Computed values

## KPZn (No. 187)
LAK results
atomic volume: 24.7 Å^3/atom
experimental value: KPZn (P63/mmc): volume 24.48 Å³/atom (diffraction)

## Mn2N3P (No. 144)
r2SCAN+rVV10 results
heat of formation: -0.56 eV atom⁻¹

## BaSnSiS4 (P21)
r2SCAN+rVV10 results
heat of formation: -1.27 eV atom⁻¹

## KS2Sb (No. 15), start: r²SCAN
GW (G0W0@r2SCAN) results
calculated VBM–CBM gap: 2.74 eV
experimental value: band gap 1.67 eV (polycrystal, 300 K, database entry flagged as not calculated)

## FeLiSe2 (No. 7)
r2SCAN+rVV10 results
highest magnetic moment on any atom: 3.50 μB
spontaneous magnetization: 0.00 T
energy of the lowest non-ferromagnetic order relative to the ferromagnetic state: -249 meV per magnetic atom

## YNi2Ge2 (I4/mmm), no spin
GGA-PBE results
atomic volume: 16.3 Å^3/atom

## Be2Co3Si (No. 227)
r²SCAN results
remark: the magnetic order is undecided
highest magnetic moment on any atom: 1.53 μB
spontaneous magnetization: 0.83 T
abs(P(EF)): 25 %

## BaBiAuTe3 (Cmcm)
r2SCAN+rVV10 results
total magnetic moment per atom: 0.00 Bohr magnetons per atom

## Ba3Mn2O8 (R-3m)
r2SCAN+U results
mass of O2 liberated in step 1 per unit mass of starting material: 1.6 %

## C5HfTa2W2 (No. 156)
r²SCAN results
atomic volume: 11.0 Å^3/atom

## BMgNiRh2 (No. 10)
r²SCAN results
remark: the magnetic order is undecided
highest magnetic moment on any atom: 1.07 μB
spontaneous magnetization: 0.00 T
abs(P(EF)): 0.0 %
energy of the lowest non-ferromagnetic order relative to the ferromagnetic state: -2 meV per magnetic atom

## CsHg3O6Sb (No. 148)
r2SCAN+rVV10 results
theoretical density: 6.41 g/cc
energy relative to competing phases: 48 meV atom⁻¹
cohesive energy Ec: 3.08 eV atom⁻¹

## eta-Hf3N2 (R-3m)
r²SCAN results
theoretical density: 13.50 g/cc
cohesive energy Ec: 7.34 eV atom⁻¹
Fermi-level density of states: 0.25 per eV per atom

## FeKS2 (No. 122)
r2SCAN linear response, mean field results
mean-field Néel temperature T_N from linear-response theory: 1560 K

## BeH5Na3 (No. 140)
r²SCAN results
atomic volume: 10.9 Å^3/atom

## Ge3MgMn2Ni3 (No. 62)
r²SCAN results
remark: the magnetic order is undecided
total magnetic moment per atom: 0.03 Bohr magnetons per atom